Task: estimate the EAM (force field) result for monoclinic ordered W0.125Mo0.875 in P2/m.
Answer: cell volume per atom 15.7 A^3/atom

Task: estimate the PBEsol result for hexagonal ordered CuIn0.5Al0.5O2 in P-6m2 (-1% uniaxial strain parallel to [0001]).
Answer: mean lateral strain ε_lat 0.407 %

Q: What does PET-OMAD-S (machine-learned potential) give for TaWC2 in P4/mmm (+0.75% biaxial strain in the (001) plane)?
A: The lowest zone-center optical phonon frequency (negative if imaginary) is -75.99 cm⁻¹.

Q: What does r2SCAN give for monoclinic ordered Si0.125Ge0.875 in Cm (+1% equibiaxial strain in (010))?
A: The cell volume per atom is 22.8 A^3/atom.

Q: What does HSE06@PBE give for rhombohedral Cs4GaNbBr12 in R-3m?
A: The theoretical bandgap energy is 1.82 eV.

Measurements on NaS (R-3m) at ambient pressure find a volume of 26.23 Å³/atom (diffraction).
Task: estimate the r2SCAN result for cubic sodium disulfide in Pm-3m (6 GPa).
Answer: cell volume per atom 16.9 A^3/atom

Task: estimate the PBE result for hexagonal Co3Pd in P-6m2.
Answer: cell volume per atom 12.2 A^3/atom

Task: estimate the PBE result for titanium mononitride.
Answer: electronic density of states near the Fermi level (within about 0.2 eV) 0.426 states/eV per atom and mean Fermi velocity ⟨vF⟩ 7.032 10⁵ m/s

Experiment gives CsPbF3 (Pm-3m) a volume of 21.77 Å³/atom (diffraction).
Task: estimate the LDA result for cubic CsPbF3 in Pm-3m.
Answer: cell volume per atom 21.0 A^3/atom

Q: What does optB88-vdW give for niobium metal?
A: The electronic density of states near the Fermi level (within about 0.2 eV) is 1.576 states/eV per atom and the mean Fermi velocity ⟨vF⟩ is 5.407 10⁵ m/s.

Q: What does PET-OMAD-S (machine-learned potential) give for delafossite CuRhO2 (+1.6% uniaxial strain parallel to [1-100])?
A: The energy relative to the unstrained structure is 1.104 meV/atom and the longitudinal stress in uniaxial tension (+) or compression (−) is 1.930 GPa.

As measured, CuCr2S4 (spinel, Fd-3m) at ambient pressure has a = 9.822 Å (X-ray diffraction).
Q: What does PBE give for CuCr2S4 in Fd-3m (at 5 GPa)?
A: The lattice parameter a is 9.689 Å, the mass per unit volume is 4.320 g/cc, the mean nearest-neighbor separation is 2.259 Å and the mean distance d_avg of the 4 nearest atoms from the Cu site is 2.221 Å.

Q: What does PET-MAD-S 1.6 (machine-learned potential) give for CdZnS2 in P3m1 (+3% biaxial strain in the (0001) plane)?
A: The cell volume per atom is 23.2 A^3/atom.

Q: What does PBE give for trigonal barium antimonate in P-31m (+2.4% equibiaxial strain in (0001))?
A: The energy relative to the unstrained structure is 13.63 meV/atom and the avg. in-plane stress (+ = tension) is 5.454 GPa.

Q: What does PBEsol give for tetragonal CuCa2GaSe4 in I-42m?
A: The theoretical bandgap energy is 0.73 eV.

Q: What does rev-vdW-DF2 give for hexagonal CrVTe4 in P-6m2 (remark: doubtful)?
A: The electronic density of states near the Fermi level (within about 0.2 eV) is 0.346 states/eV per atom and the spin polarization around the Fermi energy is -21.50 %.